According to rVV10, C16H4Cl4N4 (P-1) (+1% biaxial strain in the (010) plane) (remark: doubtful) has a hole effective mass (harmonic mean over directions) of 1.157 mₑ.
According to PET-OMAD-S (machine-learned potential), Sr2MgTe3 (P-3m1) (remark: without LO-TO splitting) has a highest-frequency Γ mode without LO–TO splitting of 223 cm-1.
According to N12, Hf4Fe2IrRh (P4/mmm) has a magnetization M of 0.21 Bohr magnetons per atom.
At the hybrid DFT (HSE06) level, Ga2Al2N3P (R3m) shows a computed band gap E_g of 0.00 eV.
According to DFT (r2SCAN), Nb8Fe (Fmmm, orthorhombic) has a DOS near E_F (about ±0.2 eV) of 0.979 states/eV per atom.
At the r²SCAN+rVV10 level, Pb4Sb6S13 (P1) (at 1.5 GPa) shows an electron band mass of 0.32 mₑ.
At the BEEF-vdW level, Cs2YScSe4 (P-3m1) (+2.4% biaxial strain in the (11-20) plane) shows an elastic strain energy of 7.794 meV/atom and an average of the two in-plane principal stresses (tension taken as positive) of 1.621 GPa.
According to M08-SO, HgCdSTe (R3m, rhombohedral) ((0001) plane strained biaxially by +1%) has a computed minimum direct band gap of 1.599 eV.
At the DFT (r2SCAN) level, MgPd2Ga (Fm-3m, cubic) shows a V/N of 14.9 Å³ per atom.
According to DFT (r2SCAN), TaVO4 (Pmn21) has a DOS near E_F (about ±0.4 eV) of 0.321 states/eV per atom, a spin polarization around the Fermi energy of 91.56 % and a largest local magnetic moment (spin contribution) of 1.921 Bohr magnetons.
At the hybrid DFT (HSE06) level, U2N2Te (I4/mmm, tetragonal) (under +1.8% shear between [100] and [001]) shows a magnetization M of 0.80 Bohr magnetons per atom.
At the DFT (r2SCAN) level, Sc2In2Al3N7 (Cm) (-2.4% uniaxial strain along [010]) shows an electron band mass of 0.87 mₑ.
At the DFT (LDA) level, Ti2Al3Pt3 (R-3m, rhombohedral) (remark: doubtful: the average over energy may be far from the value at the Fermi level itself, and can even change the other way) shows a DOS near E_F (about ±0.4 eV) of 0.648 states/eV per atom.
At the TM level, KHfTe2 (R3m, rhombohedral) shows a V/N of 29.9 Å³ per atom.
At the PBEsol+DMFT level, MnCo3Ga2 (P-3m1, trigonal) (at p = 1.5 GPa) shows a long-time d-shell moment in the paramagnet (maximum over sites) of 3.350 Bohr magnetons and a largest instantaneous d-electron local moment of 3.548 Bohr magnetons.
At the DFT (PBEsol) level, In4AlN4As (I-4m2, tetragonal) shows a V/N of 16.3 Å³ per atom.
At the DFT (LDA) level, TiZnAl (P6_3/mmc, hexagonal) (+2% strain applied along the [1-100] axis) shows a V/N of 14.8 Å³ per atom.
According to hybrid DFT (HSE06), Li3Hg2In3Se8 (P-4) has a computed band gap E_g of 1.80 eV.
According to hybrid DFT (HSE06), Nb2V2Si4As3P (I4mm, tetragonal) has a V/N of 14.7 Å³ per atom.
At the DFT (PBEsol) level, La4AuAg2Ga (R-3m) shows an enthalpy of formation of -0.45 eV atom⁻¹.
According to PET-OMAD-S (machine-learned potential), B8 MgTe (+2% strain applied along the [11-20] axis) has a V/N of 25.9 Å³ per atom. In the lab, unstrained MgTe (P63mc) shows a volume of 33.00 Å³/atom (diffraction).
According to DFT (r2SCAN), Sc5SnS4 (I4/m) has an enthalpy of formation of -1.77 eV atom⁻¹.
At the DFT (r2SCAN) level, WC-type NbN (P-6m2, hexagonal) (under +1.5% shear between [0001] and [11-20]) shows a computed band gap E_g of 0.00 eV. Experimentally, unstrained NbN (phase not stated) has a band gap of 0 eV (a metal, no gap).
At the hybrid DFT (HSE06) level, NaTlO (Pmmn) (remark: doubtful: it relaxed to a cell whose proportions differ from the given one's by over 8%) shows a polycrystalline shear wave velocity of 1.395 km s⁻¹ and a Debye temperature from elastic constants of 166.8 K.
According to r²SCAN+D3(BJ), MgRuIn (Amm2, orthorhombic) ((001) plane strained biaxially by -1.2%) has an elastic strain energy of 3.688 meV/atom and an average of the two in-plane principal stresses (tension taken as positive) of -3.049 GPa.
According to SevenNet-0 (machine-learned potential), In3Al4As4Sb3 (R3m, rhombohedral) has a lowest optical-branch frequency at the BZ center (negative for an imaginary mode) of 21.69 cm-1.
At the PET-OMat-S (machine-learned potential) level, In7AlN4P4 (P3m1, trigonal) (remark: without LO-TO splitting) shows a highest-frequency Γ mode without LO–TO splitting of 511 cm-1.
At the RPA@r²SCAN level, Ta2Au (I4/mmm) shows an enthalpy of formation of -0.07 eV atom⁻¹.
At the DFT (LDA) level, CO2-III (at p = 6 GPa) (remark: without LO-TO splitting) shows a highest-frequency Γ mode without LO–TO splitting of 2403 cm-1. In experiments on CO2 (alpha-CO2 (cubic), Pa-3), the highest zone-centre phonon is 2344 cm⁻¹ (film, 65 K, infrared transmission spectroscopy).
According to HSE06+BSE, CH3GeNO (Pnma, orthorhombic) has an electron–hole binding energy of the lowest direct excitonic state of 2.512 eV, an energy of the lowest optically active exciton of 4.532 eV and a refractive index at 589 nm including excitonic effects of 1.698.
According to hybrid DFT (HSE06), Bi2AsTe (R-3m, rhombohedral) (remark: doubtful) has a DOS near E_F (about ±0.2 eV) of 0.567 states/eV per atom and an average Fermi velocity of 10.14 10⁵ m/s.
At the DFT (r2SCAN) level, Ba2SrCaP2O (Cmme, orthorhombic) shows an enthalpy of formation of -1.85 eV atom⁻¹.